WC run on MgCd₃S₄ (space group #215) finished: electron band mass = 0.15 m_e
PBE run on cubic SrTiO₃ finished: electron band mass = 0.57 m_e; vs experiment: electron mass 1.8 mₑ (roughly, a density-of-states mass, at light doping, below 9 K, from the electronic specific heat, on Nb-doped single crystals)
PBE run on ScNbO₄ (space group #65) finished: electron band mass = 0.88 m_e
LDA run on CsRbSnCl₆ (space group #166), 2:2 superlattice finished: electron band mass = 0.48 m_e